Calculations on the (11-20) ordered Mg0.25Cd0.25Zn0.5Te surface (space group No. 156) (4.4-Å-thick slab) with GGA-PBEsol yield an electron affinity (EA) of 3.11 eV.
With GGA-PBEsol, we obtain for a (001) slab of Y3Cu2Zn4 (approximately 8 Å thick, indexed in the ordered unit cell, with Sc on the outermost Y sites) a calculated Eg of 0.00 eV.
Calculations on Cu2Pd3O8 (space group Imm2) with r²SCAN (remark: doubtful: the cells may differ in a second way, such as a distortion that only some of them made, so their differences needn't come from the stated change) yield a GH of 48.89 GPa and a polycrystalline Young's modulus (Hill) of 128.9 GPa.
Calculations on Sc9Bi3C2N (space group No. 164) with optB88-vdW (remark: doubtful: it includes the strain energy of another functional's geometry) yield a mixing enthalpy with respect to Pm-3m Sc3BiN and Pm-3m Sc3BiC of -0.489 meV per atom.
Calculations on the (110) Ti3MnPd4 surface (space group No. 123) (8.7-Å-thick slab) with GGA-PBEsol yield a work function Φ of 4.50 eV.
Calculations on the point defect Pb_Sn in fluorite-type PtSn2 (1/16 substitution) with HSE yield a ΔE_sub of 0.41 eV.
Calculations on MgNi2O4 (space group No. 12) with r²SCAN+rVV10 (remark: doubtful: the average over energy may be far from the value at the Fermi level itself, and can even change the other way) yield an electronic DOS in a window of about ±0.4 eV centered on the Fermi energy of 0.208 states/eV per atom.
With GGA-PBEsol, we obtain for ordered Ga0.8Al0.2P0.8Sb0.2 (space group No. 8) a lowest optical phonon frequency at Γ (imaginary shown as negative) of 57.85 1/cm.
Calculations on the (10-10) Zr3In surface (space group No. 194) (10.8-Å-thick slab) with HSE yield a work function Φ of 3.25 eV.
With HSE, we obtain for the point defect Bi_Nb in GdNbO4 (gadolinium orthoniobate) (space group No. 15) (1/4 substitution) a calculated widest DOS gap near the Fermi level EF of 3.737 eV, a calculated gap between the highest occupied and lowest unoccupied levels of 3.737 eV, a M_tot per cell of 28 μB and a highest spin moment of any atom of 6.945 μB. As measured, GdNbO4 (C2/c) has an optical gap of 4.93 eV (from a fit that allows for excitons, at an unstated temperature, by diffuse reflectance, on a powder).
With SCAN+rVV10, we obtain for Y4SiSb2 (space group No. 122) an electronic DOS in a window of about ±0.4 eV centered on the Fermi energy of 0.765 states/eV per atom.
With GGA-PBEsol, we obtain for the (110) LaAgZn2 surface (space group No. 225) (4.8-Å-thick slab) a calculated Eg of 0.00 eV.
With PET-MAD-S 1.6 (machine-learned potential), we obtain for SnZn2Sb2 (space group No. 108) a bulk modulus K of 51 GPa.
With LDA+U, we obtain for FrCsMn2Br6 (space group No. 187) (remark: not the ground state) a GH of 8.18 GPa, a polycrystalline Young's modulus (Hill) of 21.67 GPa, a frequency of the highest optical mode at Γ in the computed cell of 238.4 1/cm, a highest spin moment of any atom of 4.577 μB, an isotropic Poisson ratio (VRH) of 0.326 and a polycrystalline longitudinal sound velocity of 2.466 km s⁻¹.
Calculations on YScCu2O2TeSe (space group No. 44) with MS0 (remark: doubtful) yield a directionally averaged hole effective mass (harmonic mean) of 0.550 m0.
Calculations on the (110) surface of CdSiP2 (space group I-42d) (6.0 Å film) with HSE yield an electron affinity (EA) of 4.53 eV.
With CAM-B3LYP, we obtain for the neutral point defect V_Ga (site 5 of 8) in ordered GaTe0.375Se0.375S0.25 (space group No. 8) (32 atoms/cell) a calculated widest DOS gap near the Fermi level EF of 1.332 eV and a calculated gap between the highest occupied and lowest unoccupied levels of 0.000 eV.
Calculations on Cl substituting for S (site 2 of 2) in ZnIn2S2Se2 (space group P1) (1 in 10) with r²SCAN yield a lattice constant a of 5.627 angstrom, a b of 5.677 angstrom, a unit cell dimension c of 6.982 angstrom, an average of the 3 shortest interatomic distances from the doping site of 2.636 angstrom and a relative change in volume per atom of 1.874 %.
Calculations on the (110) BaGeP2 surface (space group No. 122) (20.3-Å-thick slab) with r²SCAN+SOC (remark: doubtful: it includes the strain energy of another functional's geometry) yield a specific surface energy of 0.49 J/m2.
Calculations on the point defect Ni_Cu in Ti3CuAl2 (space group No. 10) (1/4 substitution) with HSE yield an electronic DOS in a window of about ±0.4 eV centered on the Fermi energy of 0.643 states/eV per atom.
With rMGGAC, we obtain for HfNi2Ga (space group Fm-3m) an electronic DOS in a window of about ±0.2 eV centered on the Fermi energy of 0.660 states/eV per atom and an average Fermi velocity of 3.517 10⁵ m/s.
Calculations on the neutral point defect V_Ni (site 3 of 3) in Ca4Ni3Bi8 (space group No. 115) (30-atom supercell, referenced to the pure elements) with GGA-PBEsol yield a defect formation energy of 0.50 eV.
Calculations on CrCoPt2 (space group P4/mmm) with r²SCAN (remark: doubtful: the cell isn't fully relaxed) yield an elastic stiffness c13 of 160.3 GPa, an elastic stiffness c33 of 304.4 GPa, an elastic stiffness c44 of 125.1 GPa, a highest spin moment of any atom of 3.122 μB, an isotropic Poisson ratio (VRH) of 0.346 and a polycrystalline longitudinal sound velocity of 4.020 km s⁻¹.
With HSE, we obtain for the (001) FePd3Cu surface (space group No. 63) (5.8-Å-thick slab) (remark: doubtful: the cells may be in different spin or electronic states, so their differences needn't come from the stated change) an electronic DOS in a window of about ±0.2 eV centered on the Fermi energy of 0.239 states/eV per atom, a degree of spin polarisation around EF of -29.30 % and a highest spin moment of any atom of 3.745 μB.
Calculations on the point defect Mo_W (10-fold site) in WAl4 (space group No. 8) (1/6 substitution) with r²SCAN yield a ΔE_sub of -0.54 eV.
Calculations on Fe2Pd4Ni5 (space group No. 12) with EAM (force field) yield an atomic volume of 12.6 Å3/atom.
With GGA-PBEsol, we obtain for TiTaWAl (space group No. 216) (remark: without LO-TO splitting) an ω_max(Γ) of 324 1/cm.
With r²SCAN, we obtain for RuCo2Ni3Al6 (space group Pmm2) a polycrystalline longitudinal sound velocity of 7.122 km s⁻¹, an aggregate shear-wave velocity VS of 4.094 km s⁻¹ and a Debye characteristic temperature from elastic data of 592.3 K.
With HSE06+D3(BJ), we obtain for a neutral Te-on-V antisite in VPt2S4Te2 (space group P-1) (36-atom cell) an electronic DOS in a window of about ±0.4 eV centered on the Fermi energy of 0.084 states/eV per atom, a degree of spin polarisation around EF of 13.52 %, a M_tot per cell of 5.01 μB and a highest spin moment of any atom of 1.942 μB.
With GGA-PBEsol, we obtain for In2HfSiO7 (space group No. 8) a GH of 43.10 GPa, a polycrystalline Young's modulus (Hill) of 115.9 GPa, a frequency of the highest optical mode at Γ in the computed cell of 1019 1/cm, an isotropic Poisson ratio (VRH) of 0.344, a polycrystalline longitudinal sound velocity of 5.446 km s⁻¹ and an aggregate shear-wave velocity VS of 2.654 km s⁻¹.
Calculations on a neutral Pd vacancy (site 1 of 5) in ZrPd12Bi3 (space group P4/mmm) (32-atom cell) with r²SCAN-L yield an electronic DOS in a window of about ±0.4 eV centered on the Fermi energy of 0.544 states/eV per atom.
With GGA-PBEsol, we obtain for CaRhFeP2 (space group No. 22) an electronic DOS in a window of about ±0.4 eV centered on the Fermi energy of 0.541 states/eV per atom.